DFT results

DFT (PBEsol) run on NbTaN2 (Cm) finished: volume per atom = 12.7 Å3/atom
DFT (PBEsol) run on TaLaCd2N4 (I-4m2), using the Ca2LaTaN4 cell parameters finished: mean nearest-neighbor separation = 2.238 Å, mean radius of the first coordination shell around the cadmium site = 2.413 Å
DFT (PBEsol) run on Sn2CGe (Pm) finished: ΔH_f = 0.45 eV/atom
PET-OMAD-S (machine-learned potential) run on Al2W3Ti3C4 (P3m1) (remark: without LO-TO splitting) finished: ω_max(Γ) = 702 cm-1
DFT (PBEsol) run on Mg2Pb (dimagnesium plumbide) (Fm-3m), ε_[110] = -2%, uniaxial finished: volume per atom = 26.3 Å3/atom [lab value: unstrained Mg2Pb (Fm-3m): volume 26.62 Å³/atom (diffraction)]
PBE+rVV10L run on Ta2O5 (ditantalum pentoxide) (Cmmm), ε_biax = -0.5% in the (100) plane (remark: doubtful) finished: average electron effective mass = 0.40 m_e
DFT (PBE) run on CoZr4Si (P4/mcc) finished: ΔH_f = -0.48 eV/atom
HSE06@PBE run on MoSSe, two-dimensional (2D) nanosheet, biaxially strained in plane by -3% finished: calculated electronic band gap = 2.08 eV
MS2 run on ScGa2AlO6 (R3), -2.25% biaxial strain in the (0001) plane, other dimensions held finished: harmonic average of the effective mass of holes over crystal directions = 2.007 m_e
DFT-LDA run on Hg4Te3Se (P-43m) finished: volume per atom = 32.2 Å3/atom
GFN1-xTB (tight binding) run on Al3PAs2 (Imm2), -0.5% uniaxial strain along [010] finished: volume per atom = 21.5 Å3/atom
GLLB-SC run on Zn3CdS2Se2 (P3m1), -3.6% (0001) biaxial strain, out-of-plane dimension fixed finished: average electron effective mass = 0.15 m_e
PET-MAD-S 1.6+D3(BJ) (machine-learned potential) run on AgPO3 (silver(I) metaphosphate) (Fd-3m) (remark: without LO-TO splitting) finished: ω_max(Γ) = 852 cm-1
DFT (PBE) run on NaHF2 (sodium acid fluoride) (R-3m) finished: calculated minimum direct band gap = 7.074 eV
DFT (PBE) run on Zn2As2O7 (zinc pyroarsenate) (C2/m), ε_biax = +1% in the (100) plane finished: lattice parameter a = 6.706 Å, cell parameter along the b axis = 8.698 Å, length of lattice vector c = 4.924 Å, calculated density = 4.697 g/cm3, mean nearest-neighbor separation = 1.780 Å, minimum first-shell distance around O = 1.713 Å
DFT-LDA run on AgMn (Pm-3m) (remark: not the ground state) finished: ΔH_f = 0.63 eV/atom
PBE+rVV10L run on Sn2SeTe (Amm2), ε_biax = -3% in the (001) plane finished: E_strain = 21.17 meV atom⁻¹, mean in-plane normal stress in the tension-positive convention = -3.967 GPa
DFT (PBEsol) run on CrNbC (P3m1) finished: θ_D from the mean sound velocity = 602.2 K
PBE+D3(BJ) run on defect stannite zinc indium selenide (remark: doubtful: it includes the strain energy of another functional's geometry) finished: ΔH_f = -0.56 eV/atom
DFT (PBE) run on RbLiSO4 (lithium rubidium sulphate) (P63) finished: ε_s = 5.6
DFT-LDA run on CdMgPI (P3m1) finished: average electron effective mass = 0.07 m_e
WC run on PbCu2GeS4 (I-4), ε_biax = -1.2% in the (001) plane finished: average electron effective mass = 0.45 m_e
DFT (PBE) run on GaNi2Fe6Lu3 (P63/mmc) finished: largest local magnetic moment (spin contribution) = 2.080 Bohr magnetons
DFT (PBEsol) run on NiTi3Si4 (Pm), ε_biax = +1% in the (001) plane finished: maximum first-shell Ti–neighbour separation r_max = 2.848 Å, ε_zz (z normal to the (001) plane) = -1.791 %